{"formula": "scheelite-type HfSiO4", "sg": "I41/a", "xc": "MACE-MPA-0 (machine-learned potential)", "atomic volume [Å³/atom]": 9.9, "lab value": "HfSiO4 (I41/amd): volume 10.73 Å³/atom (diffraction)"}
{"formula": "HfN3TiV", "sg": "No. 164", "case": "P-3m1 order with 0% unlike pairs", "xc": "r2SCAN meta-GGA", "atomic volume [Å³/atom]": 10.0}
{"formula": "Ge2HfSi", "sg": "No. 115", "xc": "rVV10", "atomic volume [Å³/atom]": 25.8}
{"formula": "MoSeTe", "sg": "No. 186", "case": "+1% biaxial strain in the (0001) plane", "xc": "rev-vdW-DF2", "atomic volume [Å³/atom]": 23.3}
{"formula": "ClHNa2", "sg": "No. 166", "xc": "DFT (PBEsol)", "atomic volume [Å³/atom]": 18.3}
{"formula": "ordered Hf0.5Zr0.5O2", "sg": "No. 59", "xc": "MACE-MPA-0 (machine-learned potential)", "atomic volume [Å³/atom]": 11.5}
{"formula": "WMoN2", "sg": "P3m1", "case": "+1.5% uniaxial strain along [0001]", "xc": "MACE-MPA-0 (machine-learned potential)", "atomic volume [Å³/atom]": 11.9}
{"formula": "Ag2O2Pd", "sg": "No. 71", "case": "at 2 GPa", "xc": "r2SCAN meta-GGA", "atomic volume [Å³/atom]": 13.4, "lab value": "Ag2O2Pd (Immm) at ambient pressure: volume 13.56 Å³/atom (diffraction)"}
{"formula": "ordered Ga0.6Al0.4N", "sg": "No. 44", "xc": "PET-OMAD-S (machine-learned potential)", "atomic volume [Å³/atom]": 11.0}
{"formula": "Sc2Ge2S5", "sg": "P-3m1", "xc": "rev-vdW-DF2", "atomic volume [Å³/atom]": 20.7}
{"formula": "CoNi2Pd3", "sg": "No. 12", "case": "-3% uniaxial strain along [001]", "xc": "EAM (force field)", "atomic volume [Å³/atom]": 13.1}
{"formula": "ordered Cd0.5Hg0.5Se", "sg": "No. 156", "case": "+2.4% uniaxial strain along [1-100]", "xc": "optB88-vdW", "atomic volume [Å³/atom]": 30.8}
{"formula": "Cu2O4SnZn", "sg": "No. 164", "case": "at 4 GPa", "xc": "SevenNet-l3i5 (machine-learned potential)", "atomic volume [Å³/atom]": 13.2}
{"formula": "YBa2NbO6", "sg": "P4/mmm", "xc": "DFT (PBE)", "atomic volume [Å³/atom]": 15.5, "lab value": "YBa2NbO6 (Fm-3m): volume 14.99 Å³/atom (diffraction)"}
{"formula": "ordered HgS0.5Te0.5", "sg": "No. 156", "xc": "PBE+D3(BJ)", "atomic volume [Å³/atom]": 30.7}
{"formula": "BeS2SeZn2", "sg": "No. 156", "xc": "PBEsol+D3(BJ)", "atomic volume [Å³/atom]": 18.1}
{"formula": "CoCr3Mg2O8", "sg": "No. 12", "xc": "PBE+U", "atomic volume [Å³/atom]": 10.6}
{"formula": "Ba2O6TaTi", "sg": "No. 123", "xc": "revPBE", "atomic volume [Å³/atom]": 13.9}
{"formula": "Ga2LaPd", "sg": "No. 65", "case": "-3% uniaxial strain along [001]", "xc": "DFT (PBE)", "atomic volume [Å³/atom]": 21.5}
{"formula": "BaSr2O3", "sg": "P-3m1", "case": "-3% uniaxial strain along [0001]", "xc": "rigid-ion Morse (force field)", "atomic volume [Å³/atom]": 18.0}
{"formula": "AlPSe4", "sg": "I222", "xc": "PBE+D3(BJ)", "atomic volume [Å³/atom]": 26.7}
{"formula": "In5BN6", "sg": "R3", "xc": "MACE-MPA-0 (machine-learned potential)", "atomic volume [Å³/atom]": 13.7}
{"formula": "C2CdGeRe6", "sg": "No. 123", "xc": "DFT (PBE)", "atomic volume [Å³/atom]": 13.8}
{"formula": "zinc indium selenide", "sg": "No. 82", "case": "+0.75% biaxial strain in the (001) plane", "xc": "r2SCAN meta-GGA", "atomic volume [Å³/atom]": 27.7, "lab value": "unstrained ZnIn2Se4 (I-4): volume 26.60 Å³/atom (diffraction)"}
{"formula": "rock-salt titanium mononitride", "case": "at 12 GPa", "xc": "DFT (PBE)", "atomic volume [Å³/atom]": 9.2, "lab value": "TiN (Fm-3m) at ambient pressure: volume 9.49 Å³/atom (diffraction)"}
{"formula": "ordered InTe0.5Se0.25S0.25", "sg": "No. 156", "xc": "SevenNet-l3i5+D3(BJ) (machine-learned potential)", "atomic volume [Å³/atom]": 31.9}
{"formula": "ordered ZnS0.5Te0.5", "sg": "No. 115", "case": "-2.25% biaxial strain in the (110) plane", "xc": "DFT (PBEsol)", "atomic volume [Å³/atom]": 22.8}
{"formula": "NbP", "sg": "P-6m2", "case": "-1.5% biaxial strain in the (10-10) plane", "xc": "SCAN", "atomic volume [Å³/atom]": 15.6}
{"formula": "ordered MgS0.5Te0.5", "sg": "No. 156", "xc": "PET-OMat-S (machine-learned potential)", "atomic volume [Å³/atom]": 28.3}
{"formula": "4H-zinc(II) sulfide", "case": "-1.5% biaxial strain in the (0001) plane", "xc": "DFT (PBE)", "atomic volume [Å³/atom]": 19.8, "lab value": "unstrained ZnS (4-layer polytype, P63mc): volume 19.81 Å³/atom (diffraction)"}
{"formula": "lithium peroxide", "sg": "No. 131", "xc": "MACE-MPA-0 (machine-learned potential)", "atomic volume [Å³/atom]": 11.3, "lab value": "LiO (P63/mmc): volume 8.47 Å³/atom (diffraction)"}
{"formula": "GeSc2Se2Te2", "sg": "Imm2", "case": "at 2 GPa", "xc": "MACE-MPA-0 (machine-learned potential)", "atomic volume [Å³/atom]": 25.7}